Calculated properties

HSE06@PBE run on matlockite (PbFCl), at 4 gigapascals finished: calculated energy band gap = 4.41 eV [experimental value: PbFCl (P4/nmm) at ambient pressure: band gap = 5.2 eV (single crystal, reflection spectroscopy)]
PBE run on Ag2PbO2 (C2/c), -3% biaxial strain in the (001) plane finished: strain energy E_s = 4.933 meV/atom, average in-plane stress (tensile positive) = -1.298 GPa